Compound; Symmetry; System; observed; Functional; Calculated Eg [eV]
Mg2BeZn3Te6; P3m1, trigonal; -; -; MN15; 3.51
MoSTe; R3m; -1% biaxial strain in the (0001) plane; -; HSE06+D3(BJ); 0.96
LiTaOsGe; F-43m, cubic; in the unit cell of LiTaOsSi; -; DFT-PBEsol; 0.51
BiAlS3; P21/m; -; -; DFT-HSE06; 2.16
Al2GaP3; R3, rhombohedral; -; -; DD-RSH-CAM; 2.53
V2Mn; I4/mmm, tetragonal; -1% isotropic strain within the (110) plane; -; r2SCAN+rVV10; 0.00
CsNaSeF6; P312, trigonal; +1% isotropic strain within the (0001) plane; -; DFT (LDA); 4.41
ScGa2Zr3N6; C2/m, monoclinic; -; -; DFT-HSE06; 0.00
MgC2; C2/m, monoclinic; -; -; GW (G₀W₀@r2SCAN); 4.06
Ca8N2P2TeSe; Amm2; -; -; DFT-r2SCAN; 1.11
LiTaOsSn; F-43m, cubic; -; -; MS0; 0.63
BaAgP; P-6m2, hexagonal; -; -; DFT-HSE06; 0.71
As2O3; R3m, rhombohedral; -; As2O3 (monoclinic, P21/c): band gap 4.0 eV; HSEsol; 4.43
Zr2PtPdGa2; P-6m2, hexagonal; -; -; HISS+SOC; 0.00
AlRh; Cmmm; -; -; r2SCAN+SOC; 0.00
MoPAs; Cmc2_1, orthorhombic; -2.25% isotropic strain within the (001) plane; -; DFT-PBEsol; 0.00
Ti3TaC; Pm-3m, cubic; -; -; LDA+SOC; 0.00
SrCd2Ge2; I4/mmm, tetragonal; -; -; DFT-PBEsol; 0.00
SnC2N2O2; P-1, triclinic; -; -; rev-vdW-DF2; 3.13
KAgPtF6; P312, trigonal; in the unit cell of RbAgPtF6; -; DFT-r2SCAN; 2.68
YWN3; Pm, monoclinic; -; -; DFT-r2SCAN; 1.22
NbC; Cmcm, orthorhombic; -; NbC (phase not stated): band gap 0 eV (a metal, no gap); DFT-r2SCAN; 0.00
RbSe; Immm, orthorhombic; in the unit cell of KSe; -; r2SCAN+D3(BJ); 1.42
CuS; F-43m, cubic; -; -; WC; 0.00
RuAsTe; P2_1/c, monoclinic; shear strain of +1.8% between the [100] and [010] directions; -; GLLB-SC; 1.40
ScTa2Ru3; P4/mmm, tetragonal; -; -; DFT-HSE06; 0.00
ScBiS3; R3c; -; -; DFT (LDA); 1.49
Ag2ScBO4; I-4, tetragonal; in the unit cell of Ag2AlBO4; -; DFT-PBEsol; 0.78
AlPt2In; Cmcm, orthorhombic; -; -; DFT-PBEsol; 0.00
GeS2; I-42d, tetragonal; under an applied pressure of 6 GPa; GeS2 (amorphous) at ambient pressure: optical gap 3.2 eV (298 K, approximate); DFT-HSE06; 2.96
La2SiO5; I41/amd; -; La2SiO5 (P21/c): optical gap 4.94 eV (undoped, indirect-allowed Tauc plot, diffuse reflectance); evGW@r2SCAN; 4.97
LiGaS2; I-42d, tetragonal; in the unit cell of LiInS2; unstrained LiGaS2 (orthorhombic Pna21): band gap 4.15 eV (single crystal, optical absorption); DFT-PBEsol; 2.48